Experiment gives HfPbO3 (Pbam) a volume of 14.10 Å³/atom (100 K, diffraction). LDA predicts that cubic HfPbO3 (No. 221) (initial space group: Pm-3m) has a volume of 14 Å³/atom.

r2SCAN gives orthorhombic PbCsBr3 (uniaxial strain ε = +2% along [100]) an electron band mass of 0.72 m0.

PBEsol predicts that Ge11Si (No. 8) has a ΔH_f of 0.0 eV atom⁻¹.

Measurements on SiC (F-43m) find a longitudinal speed of sound of 11.2 km/s (cubic) and a Debye temperature of 1200 K (3C). Measurements on SiC (phase not stated) find a transverse speed of sound of 7640 m/s (ceramic, density 3.1 g/cm3, acoustic microscopy pulse echo). revPBE predicts that 3C-SiC (No. 216) has a longitudinal wave speed c_L in a polycrystal of 12.17 km s⁻¹, a transverse acoustic velocity v_T in polycrystalline form of 7.767 km s⁻¹ and an elastic-constant Debye temperature T_D of 1154 K.

In the lab, unstrained AlN (2H, P63mc) shows a band gap of 6.2 eV (direct). HSEsol gives the aluminum nitride AlN (ε_biax = +1.6% in the (10-10) plane) a theoretical minimum direct band gap of 5.654 eV.

PBE+D3(BJ) predicts that the tungsten molybdenum sulfide WMo3S8 (No. 25) (biaxially strained by +2.4% in the (001) plane, cell otherwise fixed) has a theoretical minimum direct band gap of 1.519 eV.

PBE predicts that SnSi3Ge4 (No. 215) (ε_biax = +2% in the (001) plane) (remark: without LO-TO splitting) has a highest Γ-point phonon frequency of 359 1/cm.

PBE+U gives Na2AgNiF6 (P21/c) a volume of 13 Å³/atom.

r2SCAN gives CuZnS2 (P3m1) a volume of 18 Å³/atom.

r2SCAN gives Sr5Fe2MoO10 (I4/mmm) a net spin moment of 0.6 μ_B/atom.

When InAs (F-43m) at ambient pressure is measured, the volume is 27.79 Å³/atom (diffraction). GFN1-xTB (tight binding) predicts that wurtzite InAs (external pressure of 3 GPa) has a volume of 27 Å³/atom.

r2SCAN gives a 2D form of tungsten molybdenum telluride W3MoTe8 a VBM depth below vacuum of 4.9 eV.

LDA predicts that ZnMgSSe (No. 156) has a volume of 22 Å³/atom.

PBEsol predicts that rutile WO2 has a near-Fermi-level density of states (DOS, window half-width ≈ 0.2 eV) of 0.276 states/eV per atom.

PBE+D3(BJ) predicts that MoReS4 (Pm) (-0.5% uniaxial strain along [100]) has a volume of 17 Å³/atom.

r2SCAN+rVV10 predicts that WNbSe3Te (P3m1) (+2% biaxial strain in the (0001) plane) has a near-Fermi-level density of states (DOS, window half-width ≈ 0.2 eV) of 0.504 states/eV per atom.